Computed values

Cu$_2$SeBr (No. 160) | MACE-MPA-0 (machine-learned potential) | stiffness matrix element C44: 12.09 GPa | polycrystalline Poisson's ratio ν (Hill average): 0.370 | isotropic aggregate V$_P$: 3.332 km/s | transverse wave speed c$_T$ in a polycrystalline solid: 1.512 km/s | Debye temperature Θ$_D$ from the average sound velocity: 179.4 K
CoRh (No. 187) | PET-OMat-S (machine-learned potential) | stiffness matrix element C44: 90.16 GPa
Ge$_7$Si$_5$ (No. 146) | MACE-MPA-0 (machine-learned potential) | stiffness matrix element C44: 41.08 GPa | polycrystalline Poisson's ratio ν (Hill average): 0.257 | calculated Vickers hardness (empirical relation): 7.049 GPa
AlGa$_3$As$_2$Sb$_2$ (No. 156) | SevenNet-0+D3(BJ) (machine-learned potential) | stiffness matrix element C44: 15.56 GPa | polycrystalline Poisson's ratio ν (Hill average): 0.345 | calculated Vickers hardness (empirical relation): 2.874 GPa | isotropic aggregate V$_P$: 3.962 km/s | transverse wave speed c$_T$ in a polycrystalline solid: 1.928 km/s | Debye temperature Θ$_D$ from the average sound velocity: 219.0 K
Zn$_4$CdS$_5$ (No. 160) | PET-MAD-S 1.6 (machine-learned potential) | stiffness matrix element C44: 23.51 GPa
Zn2PBr (P3m1) | PET-MAD-S 1.6+D3(BJ) (machine-learned potential) | stiffness matrix element C44: 7.66 GPa | polycrystalline Poisson's ratio ν (Hill average): 0.304
Y$_2$Be$_3$As$_4$ (No. 187) | WC | stiffness matrix element C44: 24.30 GPa
ZnSnSe$_2$ (No. 160) | PET-MAD-S 1.6+D3(BJ) (machine-learned potential) | stiffness matrix element C44: 10.81 GPa | polycrystalline Poisson's ratio ν (Hill average): 0.249
LiNbO3-type magnesium metasilicate | MACE-MPA-0 (machine-learned potential) | stiffness matrix element C44: 120.2 GPa | polycrystalline Poisson's ratio ν (Hill average): 0.243 | isotropic aggregate V$_P$: 10.12 km/s | transverse wave speed c$_T$ in a polycrystalline solid: 5.892 km/s | Debye temperature Θ$_D$ from the average sound velocity: 947.9 K [observed: MgSiO3 (Pbca): Poisson's ratio = 0.215 (295 K, Voigt-Reuss-Hill average of measured elastic constants); MgSiO3 (bridgmanite, Pnma): longitudinal speed of sound = 10.94 km/s; MgSiO3 (enstatite, Pbca): Debye temperature = 734 K (298 K, from elastic constants); MgSiO3 (perovskite, Pnma): transverse speed of sound = 6.7 km/s (isotropic aggregate value)]
HgZnSSe (P3m1) | PBE | stiffness matrix element C44: 17.20 GPa | polycrystalline Poisson's ratio ν (Hill average): 0.332 | isotropic aggregate V$_P$: 3.574 km/s | transverse wave speed c$_T$ in a polycrystalline solid: 1.794 km/s | Debye temperature Θ$_D$ from the average sound velocity: 204.4 K
scandium orthoaluminate (No. 148) | rigid-ion Morse (force field) | stiffness matrix element C44: 102.4 GPa | polycrystalline Poisson's ratio ν (Hill average): 0.309 | isotropic aggregate V$_P$: 9.736 km/s | transverse wave speed c$_T$ in a polycrystalline solid: 5.118 km/s | Debye temperature Θ$_D$ from the average sound velocity: 789.9 K [observed: ScAlO3 (Pnma): transverse speed of sound = 4.86 km/s (polycrystal, bulk density 4.15 g/cm3); ScAlO3 (perovskite, Pnma): longitudinal speed of sound = 10.08 km/s (isotropic aggregate)]
In2AlGaZn2O8 (R3m) | MACE-MPA-0+D3(BJ) (machine-learned potential) | stiffness matrix element C44: 55.96 GPa | highest Gamma-point phonon wavenumber of the calculated cell: 672.7 cm^-1
MoSi$_7$C$_8$ (No. 160) | PET-MAD-S 1.6 (machine-learned potential) | stiffness matrix element C44: 117.1 GPa | polycrystalline Poisson's ratio ν (Hill average): 0.213
CdMnTe2 (P-3m1) | MACE-MPA-0 (machine-learned potential) (remark: not the ground state) | stiffness matrix element C44: 10.87 GPa
FePtNi (P3m1) | PET-OMat-S (machine-learned potential) | stiffness matrix element C44: 68.73 GPa | polycrystalline Poisson's ratio ν (Hill average): 0.310 | isotropic aggregate V$_P$: 4.840 km/s | transverse wave speed c$_T$ in a polycrystalline solid: 2.537 km/s | Debye temperature Θ$_D$ from the average sound velocity: 359.0 K
NiCo$_3$Fe$_4$ (No. 123) | EAM (force field) | stiffness matrix element C44: 122.3 GPa
NbTaN$_2$ (No. 187) | PET-OMAD-S (machine-learned potential) | stiffness matrix element C44: 202.6 GPa
In4AlP3As2 (R3m) | PET-OMat-S (machine-learned potential) | stiffness matrix element C44: 26.63 GPa | polycrystalline Poisson's ratio ν (Hill average): 0.274 | calculated Vickers hardness (empirical relation): 4.569 GPa | isotropic aggregate V$_P$: 4.610 km/s | transverse wave speed c$_T$ in a polycrystalline solid: 2.571 km/s | Debye temperature Θ$_D$ from the average sound velocity: 286.1 K
Ga$_2$InSb$_3$ (No. 119) | PBEsol | stiffness matrix element C44: 31.98 GPa | polycrystalline Poisson's ratio ν (Hill average): 0.275 | calculated Vickers hardness (empirical relation): 3.830 GPa | isotropic aggregate V$_P$: 3.818 km/s | transverse wave speed c$_T$ in a polycrystalline solid: 2.127 km/s | Debye temperature Θ$_D$ from the average sound velocity: 225.5 K
Al$_3$ScO$_6$ (No. 146) | MACE-MPA-0+D3(BJ) (machine-learned potential) | stiffness matrix element C44: 112.5 GPa | polycrystalline Poisson's ratio ν (Hill average): 0.267 | isotropic aggregate V$_P$: 9.612 km/s | transverse wave speed c$_T$ in a polycrystalline solid: 5.416 km/s | Debye temperature Θ$_D$ from the average sound velocity: 854.3 K
Ga$_4$In$_2$N$_3$As$_3$ (No. 156) | MACE-MPA-0 (machine-learned potential) | stiffness matrix element C44: 27.82 GPa | polycrystalline Poisson's ratio ν (Hill average): 0.341 | calculated Vickers hardness (empirical relation): 4.268 GPa
Pd$_2$BaPAs (No. 123) | PET-OMAD-S (machine-learned potential) | stiffness matrix element C44: 26.30 GPa
Si$_5$Ge$_2$Sn$_3$ (No. 160) | GFN1-xTB (tight binding) | stiffness matrix element C44: 23.18 GPa | polycrystalline Poisson's ratio ν (Hill average): 0.326 | calculated Vickers hardness (empirical relation): 4.010 GPa
RuTi$_2$Sr$_3$O$_9$ (No. 164) | MACE-MPA-0 (machine-learned potential) | stiffness matrix element C44: 82.38 GPa | polycrystalline Poisson's ratio ν (Hill average): 0.289 | isotropic aggregate V$_P$: 7.135 km/s | transverse wave speed c$_T$ in a polycrystalline solid: 3.887 km/s | Debye temperature Θ$_D$ from the average sound velocity: 557.7 K